HSE06 gives LaO$_9$Sc$_5$ (Cm, #8) (-0.8% uniaxial deformation along [010]) a computed E$_{gap}$ of 4.70 eV.
WC gives CrIr$_2$Ru$_4$Ti (Cmmm, #65) a computed E$_{gap}$ of 0.00 eV.
GW (G0W0@r2SCAN) predicts that CsF$_6$RbSn$_2$ (Pm, #6) (using the CsRbGe$_2$F$_6$ cell parameters) has a computed E$_{gap}$ of 4.13 eV.
HSE12s gives Y2Pt3Si (R-3m) a computed E$_{gap}$ of 0.00 eV.
LDA gives SbGa3Se4Te2 (Cm) a computed E$_{gap}$ of 0.69 eV.
HISS+SOC predicts that Lu2O2Se (P-3m1) has a computed E$_{gap}$ of 3.29 eV.
HSE06 predicts that AlAs$_3$GaIn (P3m1, #156) (+3% uniaxial deformation along [0001]) has a computed E$_{gap}$ of 0.81 eV.
MS1 predicts that Ba$_2$PbZn (Fm-3m, #225) has a computed E$_{gap}$ of 0.00 eV.
LAK gives Cd$_2$HgSeTe$_2$ (Cm, #8) (+3.38% shear deformation between [001] and [010]) a computed E$_{gap}$ of 0.57 eV.
HISS predicts that N$_4$Zr$_3$ (R-3m, #166) has a computed E$_{gap}$ of 2.34 eV. Experiment gives N4Zr3 (phase not stated) a band gap of 2.2 eV (approximate value).
WC gives I$_2$OSr$_2$ (Ibam, #72) a computed E$_{gap}$ of 3.35 eV.
evGW0@r2SCAN predicts that CsK2In2I5 (C2/m) has a computed E$_{gap}$ of 3.74 eV.
HSE06 gives AgGaHg$_2$S$_4$ (I-42m, #121) a computed E$_{gap}$ of 1.19 eV.
HSE06 gives KNaSn2Br6 (R3) a computed E$_{gap}$ of 3.12 eV.
PBEsol gives S$_2$Sr (I4/mcm, #140) (under an applied pressure of 1.5 GPa) a computed E$_{gap}$ of 1.15 eV. Experiment gives S2Sr (C2/c) a band gap of 2.47 eV (nanostructure, diffuse reflectance).
LDA+SOC gives Sc$_2$SrTe$_4$ (P2/m, #10) a computed E$_{gap}$ of 0.00 eV.